At the DFT (PBE) level, HgKSb [P63/mmc, No. 194] (-3% strain applied along the [1-100] axis) shows a V/N of 36.6 Å^3/atom.
According to LAK, TaMg4Ca [P-6m2, No. 187] (fixed CaMg4Hf cell) has a calculated VBM–CBM gap of 0.00 eV.
At the r2SCAN meta-GGA level, PrLaCl6 [P-6, No. 174] (ε_biax = +2.4% in the (0001) plane) shows a net magnetization of 0.25 μB/atom.
At the r2SCAN meta-GGA level, a 2D sheet of CdSeMoO6 (+1.5% in-plane biaxial strain) shows an energy relative to the unstrained structure of 2.198 meV/atom and a mean normal membrane stress (tension positive) of 1.907 N/m.
At the PBEsol+D3(BJ) level, LiAsSe2 [R-3m] shows an electron effective mass of 0.17 m0.
At the GFN1-xTB (tight binding) level, wurtzite Si0.5Ge0.5 (-1.5% strain applied along the [11-20] axis) shows an energy relative to the unstrained structure of 1.839 meV/atom and a uniaxial stress (tension positive) of -1.709 GPa.
Measurements on RuNb (P4/mmm) find a volume of 15.88 Å³/atom (diffraction). According to DFT (PBEsol), RuNb [P-6m2, No. 187] has a V/N of 15.3 Å^3/atom.
As measured, Ge0.25Si0.75 (diamond-type random alloy, Fd-3m) has a highest zone-centre phonon of 502 cm⁻¹ (film, 300 K, Raman scattering). At the r2SCAN meta-GGA level, ordered Ge0.25Si0.75 [C2/m, No. 12] (at 3 GPa) (remark: without LO-TO splitting) shows a top zone-centre optical mode of 526 1/cm.